DFT results

magnesium silicide (Fm-3m)
functional: SCAN
ΔE_f: -0.2 eV/atom
experiment: formation enthalpy = -0.23 eV/atom

zinc blende gallium phosphide
functional: GGA-PBEsol
ion-clamped dielectric constant: 10.6
experiment: electronic permittivity = 9.1 (optical dielectric constant)